Compound, Space group, System, expt., Theory, Remark, Highest-frequency Γ mode without LO–TO splitting [cm^-1]
rutile SnO2, P42/mnm, "(110) plane strained biaxially by +2%, remaining dimensions unchanged", "unstrained SnO2 (rutile (cassiterite), P42/mnm): highest zone-centre phonon 773 cm⁻¹ (Raman)", DFT-PBEsol, without LO-TO splitting, 696
ordered Cd0.5Zn0.5Te, R3m, +2% biaxial strain parallel to (0001), -, bond-order (force field), without LO-TO splitting, 221